Compound  Symmetry  System  experiment  Theory  Remark  Result
Al5AsInSb5  P3m1, trigonal  under biaxial strain of +3% in the (11-20) plane  -  PET-MAD-S 1.6 (machine-learned potential)  -  E_strained − E_unstrained 16.38 meV/atom; average of the two in-plane principal stresses (tension taken as positive) 2.949 GPa
Al2CO  R-3m, rhombohedral  at 6 GPa  -  r²SCAN  without LO-TO splitting  highest phonon wavenumber at q = 0 (without LO–TO splitting) 819 cm⁻¹
TaSi2  Cmcm  -  -  LDA+SOC  -  DOS near E_F (about ±0.2 eV) 0.414 states/eV per atom
Al2As3In3P2  Cm, monoclinic  -  -  r²SCAN  -  theoretical density 4.554 g/cm³; average nearest-neighbor distance 2.463 angstrom; lattice constant a 21.46 angstrom; b-axis length 4.127 angstrom; lattice parameter c 5.857 angstrom; lattice parameter β (conventional cell) 105.7 °
As4SiSnZn2  I-42m, tetragonal  under biaxial strain of -1.6% in the (001) plane  -  GGA-PBEsol  -  atomic volume 23 Å³ per atom
rock-salt CaO  Fm-3m  +3% uniaxial strain along [110]  unstrained CaO (Fm-3m): volume 13.92 Å³/atom (298 K, diffraction)  rigid-ion Morse (force field)  -  atomic volume 14 Å³ per atom
Ca6Ni3PdRh2  Immm  -  -  r²SCAN  -  formation energy from the elements -0.1 eV per atom
BeMgTe4Zn2  P3m1, trigonal  -  -  HSE  -  calculated E_g 2.6 eV
PtS6SnTi  R3, rhombohedral  at 6 GPa  -  rVV10  -  softest optical mode frequency at q = 0 (negative if unstable) -72.74 cm⁻¹
InNaO4Sn  I-4, tetragonal  -  -  GGA-PBEsol  -  formation energy from the elements -1.5 eV per atom
Sc4HfCu  P4/mmm  -  -  GGA-PBEsol  -  atomic volume 21 Å³ per atom
CsNaSn2O3  C2  -  -  r²SCAN  -  theoretical density 4.268 g/cm³; average nearest-neighbor distance 2.208 angstrom; lattice constant a 12.70 angstrom; b-axis length 8.464 angstrom; lattice parameter c 8.889 angstrom; lattice parameter β (conventional cell) 134.1 °
As2CuGa3Se2  P-4m2, tetragonal  at 3 GPa  -  r²SCAN  without LO-TO splitting  highest phonon wavenumber at q = 0 (without LO–TO splitting) 289 cm⁻¹
CrIrSe  Cmcm, orthorhombic  -  -  rVV10  -  softest optical mode frequency at q = 0 (negative if unstable) 81.67 cm⁻¹
BaRhInSn  R3m  -  -  GGA-PBEsol  -  intrinsic resistivity at 300 K 47 micro-ohm cm
PbMg3TeSSe2  Cm  -  -  GGA-PBEsol  -  conduction-band effective mass 0.38 m_0
AuH2Li  R-3m, rhombohedral  under uniaxial strain of -1.5% in the [0001] direction  -  optB88-vdW  -  E_strained − E_unstrained 0.665 meV/atom; stress along the uniaxial loading direction (positive for tension) -1.314 GPa
Hg3S3TeZn  Pm, monoclinic  -  -  r²SCAN  without LO-TO splitting  highest phonon wavenumber at q = 0 (without LO–TO splitting) 299 cm⁻¹
AsInO4  I41/a, tetragonal  -  -  LDA  -  K_0 172 GPa
Al4As4B3P3  R3m, rhombohedral  -  -  HSE  -  calculated direct band gap 1.400 eV
BaBi2OSr3  Immm, orthorhombic  -  -  r²SCAN+rVV10  -  directional harmonic mean hole mass ⟨1/m_h*⟩⁻¹ 0.246 m_0
Ga2Ni2Pb  P-3m1, trigonal  -  -  HSE  -  DOS near E_F (about ±0.2 eV) 0.184 states/eV per atom; G_VRH 31.07 GPa; modulus of elasticity (Hill average) 84.88 GPa; C11 132.9 GPa; C12 92.20 GPa; C13 72.42 GPa
delafossite CuInO2  -  -  -  AFQMC  -  atomisation energy per atom 4.333 eV per atom
MgIn2O4  Cmcm  -  -  optB88-vdW  -  calculated E_g 1.6 eV
P2ScTi2Zr  I4mm, tetragonal  -  -  HSE12s  -  DOS near E_F (about ±0.2 eV) 0.499 states/eV per atom
GaAl2As2Sb  I-4m2  -  -  LDA  -  directional harmonic mean hole mass ⟨1/m_h*⟩⁻¹ 0.158 m_0
Cu2I6Te  R-3, rhombohedral  -  -  PET-OMat-S+D3(BJ) (machine-learned potential)  -  C44 5.70 GPa; highest Gamma-point phonon wavenumber of the calculated cell 181.5 cm⁻¹; VRH Poisson's ratio 0.297
GaHfMn  I4mm, tetragonal  -  -  PET-OMat-S (machine-learned potential)  -  K_0 164 GPa
CuSr2Zn  R3m, rhombohedral  fixed Ba2CuZn cell  -  r²SCAN+D3(BJ)  -  softest optical mode frequency at q = 0 (negative if unstable) 60.38 cm⁻¹
As4Ga5Sb  R3m, rhombohedral  at 6 GPa  -  PBE0  -  calculated E_g 1.5 eV
AgGeInSe4  I-4, tetragonal  under uniaxial strain of +1.5% in the [001] direction  -  MACE-MPA-0 (machine-learned potential)  -  E_strained − E_unstrained 0.551 meV/atom; stress along the uniaxial loading direction (positive for tension) 0.440 GPa
HfZn3  Pm-3m  -  -  PET-OMat-S (machine-learned potential)  -  atomic volume 17 Å³ per atom